First-principles data

* Pb2HgS2Te (Cm, #8): hybrid DFT (HSE06) calculated smallest valence-to-conduction band gap at the same k-point 1.432 eV
* TiPt2S3Se3 (P3m1, #156): HSEsol calculated smallest valence-to-conduction band gap at the same k-point 0.897 eV
* In5GaP4Sb2 (Cm, #8): MS1 (remark: doubtful: the gap is so narrow that the bands may be crossed or inverted) calculated smallest valence-to-conduction band gap at the same k-point 0.028 eV
* Sr2Ca2AsBiO (I4mm, #107), constrained to the Sr2Ca2SbBiO lattice: hybrid DFT (HSE06) calculated smallest valence-to-conduction band gap at the same k-point 1.692 eV
* BeCN2 (I-42d), +0.75% biaxial strain in the (001) plane: hybrid DFT (HSE06) calculated smallest valence-to-conduction band gap at the same k-point 5.951 eV, hole effective mass m_h* harmonically averaged over directions 1.728 m0, ΔE vs. the undeformed cell 0.271 meV per atom, mean in-plane stress σ_∥ (positive = tensile) 0.885 GPa
* C6H6IN (P21/m, #11): SCAN calculated smallest valence-to-conduction band gap at the same k-point 3.882 eV
* GaAsO4 (gallium arsenate) (P21/c, #14), constrained to the ScAsO4 lattice: hybrid DFT (HSE06) calculated smallest valence-to-conduction band gap at the same k-point 1.796 eV
* Ge4SeTe3 (Pmc21, #26), +3% biaxial strain parallel to (001), zero out-of-plane strain: GLLB-SC calculated smallest valence-to-conduction band gap at the same k-point 0.971 eV
* GeHfO3 (Pm-3m, #221): HSEsol calculated smallest valence-to-conduction band gap at the same k-point 2.840 eV, optical transition energy (median) 5.678 eV
* Ba3Ti2O7 (Imm2, #44): hybrid DFT (HSE06) calculated smallest valence-to-conduction band gap at the same k-point 3.690 eV
* rutile magnesium fluoride, +3% biaxial strain parallel to (110), zero out-of-plane strain: rev-vdW-DF2 calculated smallest valence-to-conduction band gap at the same k-point 6.687 eV [observed: unstrained MgF2 (P42/mnm): band gap 12.4 eV (reflectance)]
* TlH2N (P21/m, #11), +1.5% biaxial strain parallel to (001), zero out-of-plane strain: B1WC (remark: doubtful: a control may not isolate what it is meant to, or may not be quite as described) calculated smallest valence-to-conduction band gap at the same k-point 1.885 eV
* KNa2AsO4 (I-42m): hybrid DFT (HSE06) calculated smallest valence-to-conduction band gap at the same k-point 5.670 eV
* ZnIn3AsSe4 (P1, #1): PBE0 calculated smallest valence-to-conduction band gap at the same k-point 2.332 eV
* KAsH4 (C2, #5), constrained to the RbAsH4 lattice: DD-r2SCANH calculated smallest valence-to-conduction band gap at the same k-point 4.351 eV
* CsRbH2 (P4/mmm, #123), +1.2% equibiaxial strain in (110): DFT (LDA) calculated smallest valence-to-conduction band gap at the same k-point 2.618 eV
* PbB2ZrO6 (R-3, #148): hybrid DFT (HSE06) calculated smallest valence-to-conduction band gap at the same k-point 5.589 eV, hole effective mass m_h* harmonically averaged over directions 1.669 m0
* Ga4AlAs3Sb2 (Imm2, #44): hybrid DFT (HSE06) calculated smallest valence-to-conduction band gap at the same k-point 0.967 eV
* tetragonal barium titanate, [100], [001] shear strain component = +1.8%: DFT (r2SCAN) calculated smallest valence-to-conduction band gap at the same k-point 2.808 eV [observed: unstrained BaTiO3 (P4mm): smallest direct gap 3.05 eV (298 K, optical absorption)]
* Y2CF2 (P-3m1): hybrid DFT (HSE06) calculated smallest valence-to-conduction band gap at the same k-point 2.145 eV
* Ba2AgSbO6 (I4/m, #87), uniaxial strain ε = -2.4% along [001]: DFT (r2SCAN) calculated smallest valence-to-conduction band gap at the same k-point 0.986 eV
* Ba2Al2O5 (P4/mmm, #123), 5 GPa: PBE0 calculated smallest valence-to-conduction band gap at the same k-point 3.386 eV
* SiS2 (P-3m1), on the lattice of SiSe2: HSE06+D3(BJ) calculated smallest valence-to-conduction band gap at the same k-point 2.703 eV, optical transition energy (median) 7.023 eV
* C6H18SSi2 (C2/c, #15): DSH calculated smallest valence-to-conduction band gap at the same k-point 8.030 eV
* Cu2MgSnSTe3 (Cm, #8): DFT (PBEsol) calculated smallest valence-to-conduction band gap at the same k-point 0.191 eV
* antifluorite magnesium germanide (Fm-3m, #225), uniaxial strain ε = +1% along [001]: hybrid DFT (HSE06) calculated smallest valence-to-conduction band gap at the same k-point 1.705 eV, optical transition energy (median) 3.418 eV, ΔE vs. the undeformed cell 0.734 meV per atom, uniaxial stress σ (positive in tension) 1.123 GPa [observed: unstrained Mg2Ge (antifluorite, Fm-3m): smallest direct gap 1.64 eV (E0 transition at k = 0, tentative assignment, electroreflectance)]
* BaSe (barium selenide) (P63/mmc, #194): DFT (PBEsol) calculated smallest valence-to-conduction band gap at the same k-point 1.873 eV [observed: BaSe (NaCl type, Fm-3m): smallest direct gap 3.66 eV (single crystal, 2 K, direct gap at X point)]
* Pb6SSe4Te (P3m1, #156), +2.4% biaxial strain parallel to (0001), zero out-of-plane strain: hybrid DFT (HSE06) calculated smallest valence-to-conduction band gap at the same k-point 1.056 eV, ΔE vs. the undeformed cell 11.17 meV per atom, mean in-plane stress σ_∥ (positive = tensile) 2.399 GPa
* PbMgSeTe (Pmn21, #31): hybrid DFT (HSE06) calculated smallest valence-to-conduction band gap at the same k-point 2.011 eV, hole effective mass m_h* harmonically averaged over directions 0.394 m0
* Cs2Sc2As2O (I4/mmm, #139): hybrid DFT (HSE06) calculated smallest valence-to-conduction band gap at the same k-point 0.956 eV
* ScInAl2O6 (P-3m1, #164): hybrid DFT (HSE06) calculated smallest valence-to-conduction band gap at the same k-point 4.801 eV
* K6GaBAs4 (C2, #5): hybrid DFT (HSE06) calculated smallest valence-to-conduction band gap at the same k-point 2.050 eV, hole effective mass m_h* harmonically averaged over directions 1.306 m0